Calculated properties

Task: estimate the r2SCAN+U shifted to the HSE06 gap result for LiCr(PO4)F [P-1, No. 2].
Answer: principal refractive index at 589 nm (axis inclined 9° to c) 1.68, n(589 nm) at 27° from the a axis 1.74 and RI at 589 nm (⊥ ac plane) 1.76

Task: estimate the r2SCAN shifted to the HSE06 gap result for CuCd2NpO6 [C2/m, No. 12].
Answer: refractive index at 589 nm nearly normal to the bc plane 2.23, refractive index n along [010] at λ = 589 nm 2.40 and principal refractive index at 589 nm (axis inclined 8° to c) 2.43

Q: What does r2SCAN shifted to the HSE06 gap give for Rh3TlSnS2 [R-3m, No. 166]?
A: The refractive index perpendicular to the c axis at 589 nm is 2.62 and the refractive index for 589 nm light polarised parallel to the c-axis is 3.65.

Q: What does r2SCAN+rVV10 shifted to the HSE06 gap give for C15H11FN2O3S [P-1, No. 2]?
A: The principal refractive index at 589 nm (axis inclined 38° to c) is 1.60, the refractive index n at 52° from [010] (λ = 589 nm) is 1.89 and the n(589 nm) at 40° from the a axis is 2.18.

Task: estimate the r2SCAN shifted to the HSE06 gap result for KLiS [P63/mmc, No. 194].
Answer: refractive index perpendicular to the c axis at 589 nm 1.88 and refractive index for 589 nm light polarised parallel to the c-axis 1.96

Q: What does r2SCAN shifted to the HSE06 gap give for CdAsO2F [P21/m, No. 11]?
A: The refractive index at 589 nm nearly normal to the bc plane is 1.83, the principal refractive index at 589 nm (axis inclined 8° to c) is 1.93 and the refractive index n along [010] at λ = 589 nm is 2.03.

Task: estimate the r2SCAN shifted to the HSE06 gap + spin-orbit coupling result for Ca4BiAsO [I4mm, No. 107].
Answer: refractive index perpendicular to the c axis at 589 nm 3.29 and refractive index for 589 nm light polarised parallel to the c-axis 3.14

Q: What does r2SCAN shifted to the HSE06 gap + spin-orbit coupling give for BaPo(BO3)2 [R-3, No. 148]?
A: The refractive index perpendicular to the c axis at 589 nm is 2.06 and the refractive index for 589 nm light polarised parallel to the c-axis is 1.93.

Task: estimate the r2SCAN shifted to the HSE06 gap result for Ba3BN3 [P4/mmm, No. 123].
Answer: refractive index perpendicular to the c axis at 589 nm 2.13 and refractive index for 589 nm light polarised parallel to the c-axis 2.95

Q: What does r2SCAN shifted to the HSE06 gap give for K2CuCdF6 [P4/mmm, No. 123]?
A: The refractive index perpendicular to the c axis at 589 nm is 1.49 and the refractive index for 589 nm light polarised parallel to the c-axis is 1.45.

Task: estimate the r2SCAN shifted to the HSE06 gap + spin-orbit coupling result for Bi4O5I2 [P21].
Answer: n(589 nm) at 23° from the a axis 2.62, principal refractive index at 589 nm (axis inclined 33° to c) 2.70 and refractive index n along [010] at λ = 589 nm 2.72

Q: What does r2SCAN shifted to the HSE06 gap give for Lu2TiO5 [Cmcm, No. 63]?
A: The na(589 nm) is 1.99, the refractive index n along [010] at λ = 589 nm is 2.03 and the refractive index for 589 nm light polarised parallel to the c-axis is 2.04.

Q: What does r2SCAN+rVV10 shifted to the HSE06 gap give for Cs3AsTe3 [C2/m, No. 12]?
A: The principal refractive index at 589 nm (axis inclined 33° to c) is 2.26, the refractive index n along [010] at λ = 589 nm is 2.59 and the n(589 nm) at 38° from the a axis is 2.84.

Task: estimate the r2SCAN shifted to the HSE06 gap result for SrCeSiO5 [C2/c, No. 15].
Answer: n(589 nm) at 9° from the a axis 1.82, refractive index n along [010] at λ = 589 nm 1.86 and index of refraction at 589 nm almost perpendicular to the ab-plane 1.94

Q: What does r2SCAN+rVV10 shifted to the HSE06 gap give for KGeBr3 [P21/m, No. 11]?
A: The refractive index for 589 nm light polarised parallel to the c-axis is 1.96, the refractive index n along [010] at λ = 589 nm is 2.04 and the n(589 nm) for E ⊥ bc is 2.11.

Q: What does r2SCAN+rVV10 shifted to the HSE06 gap give for Li3Tl2I5 [C2/m, No. 12]?
A: The principal refractive index at 589 nm (axis inclined 20° to c) is 2.23, the refractive index n along [010] at λ = 589 nm is 2.25 and the n(589 nm) at 48° from the a axis is 2.26.

Q: What does r2SCAN shifted to the HSE06 gap + spin-orbit coupling give for CsPtAtO6 [P312]?
A: The refractive index perpendicular to the c axis at 589 nm is 3.72 and the refractive index for 589 nm light polarised parallel to the c-axis is 2.04.

Q: What does r2SCAN shifted to the HSE06 gap give for Ce2SbS5Br [P21/c, No. 14]?
A: The refractive index n along [010] at λ = 589 nm is 2.44, the principal refractive index at 589 nm (axis inclined 7° to c) is 2.48 and the refractive index at 589 nm nearly normal to the bc plane is 2.62.

Q: What does r2SCAN+rVV10 shifted to the HSE06 gap give for C21H15NO8 [P1]?
A: The refractive index n at 33° from [010] (λ = 589 nm) is 1.52, the principal refractive index at 589 nm (axis inclined 32° to c) is 1.96 and the n(589 nm) at 31° from the a axis is 2.16.

Task: estimate the r2SCAN+rVV10 shifted to the HSE06 gap result for ZrSeS2 [P21/m].
Answer: n(589 nm, E ⊥ ab) 2.91, refractive index n along [010] at λ = 589 nm 3.21 and na(589 nm) 3.21

Task: estimate the r2SCAN+U shifted to the HSE06 gap result for BiFeO3 [R3m, No. 160].
Answer: refractive index perpendicular to the c axis at 589 nm 2.48 and refractive index for 589 nm light polarised parallel to the c-axis 2.41
In the lab, BiFeO3 (R3c) shows a refractive index of 2.91 (at 1550 nm, 298 K, polycrystalline film, graded-index model, spectroscopic ellipsometry). In the lab, BiFeO3 (rhombohedral 3m perovskite, R3c) shows a refractive index of 2.836 (film, 47 nm, at 800 nm, in the basal plane, spectroscopic ellipsometry).

Task: estimate the r2SCAN+U shifted to the HSE06 gap result for RaV2(P2O7)2 [P-1, No. 2].
Answer: refractive index n at 28° from [010] (λ = 589 nm) 1.65, principal refractive index at 589 nm (axis inclined 25° to c) 1.67 and n(589 nm) at 24° from the a axis 1.70

Task: estimate the r2SCAN shifted to the HSE06 gap result for Sr-åkermanite (Sr2MgSi2O7) [P-421m, No. 113].
Answer: refractive index perpendicular to the c axis at 589 nm 1.64 and refractive index for 589 nm light polarised parallel to the c-axis 1.65

Q: What does r2SCAN shifted to the HSE06 gap give for α-MgAgSb?
A: The refractive index perpendicular to the c axis at 589 nm is 4.92 and the refractive index for 589 nm light polarised parallel to the c-axis is 4.72.